{"compound": "Ge1 O8 Si1 Ti2", "space_group": "Pmma", "method": "rigid-ion Morse (force field)", "volume [Å³/atom]": 9.7}
{"compound": "W3GaC2", "space_group": "P63/mmc", "system": "at 16 GPa", "method": "CHGNet 0.3.0 (machine-learned potential)", "volume [Å³/atom]": 11.7}
{"compound": "Cu3Au-type NbIr₃", "method": "PBEsol+D3(BJ)", "volume [Å³/atom]": 14.3, "measured": "volume = 14.72 Å³/atom (diffraction)"}
{"compound": "Al1 Mo4 Ti5", "space_group": "P4/mmm", "method": "PBEsol", "volume [Å³/atom]": 15.5}
{"compound": "Co6 Ni1 Ru1", "space_group": "Pmm2", "method": "PBEsol", "volume [Å³/atom]": 10.7}
{"compound": "Fe1 Mn2 Si1", "space_group": "F4̄3m", "method": "PBEsol", "remark": "doubtful", "volume [Å³/atom]": 10.7}
{"compound": "Ag1 F3 Li2", "space_group": "P3̄m1", "method": "PET-MAD-S 1.6+D3(BJ) (machine-learned potential)", "volume [Å³/atom]": 9.8}
{"compound": "Ca1 Ni8 Sn4 Sr1", "space_group": "I422", "method": "PBEsol", "volume [Å³/atom]": 16.3}
{"compound": "Se3 Sn1 Sr1", "space_group": "Pm3̄m", "method": "PET-MAD-S 1.6 (machine-learned potential)", "volume [Å³/atom]": 29.2}
{"compound": "Ag2SiS3", "space_group": "Cc", "method": "r2SCAN", "volume [Å³/atom]": 21.1}
{"compound": "Cr3 Sn1", "space_group": "Pm3̄n", "method": "PET-OMat-S (machine-learned potential)", "volume [Å³/atom]": 13.6}
{"compound": "F2 O1 V1", "space_group": "C2/c", "method": "PBEsol", "volume [Å³/atom]": 12.0}